DFT (PBEsol) predicts that rock salt VN (space group Fm3̄m, #225) has a volume of 8.5 Å3/atom. As measured, it has a volume of 8.82 Å³/atom (293 K, diffraction). GFN1-xTB (tight binding) gives NbTi3O8 (space group Immm) (-0.5% biaxial strain in the (001) plane) a volume of 9.4 Å3/atom. DFT (PBE) gives CuAlO2 (space group P4mm) a volume of 10.9 Å3/atom. Measurements on CuAlO2 (R-3m) find a volume of 10.04 Å³/atom (diffraction). rev-vdW-DF2 gives PtAl₄ (space group C2/m, #12) (pressurized to 10 GPa) a volume of 14.5 Å3/atom.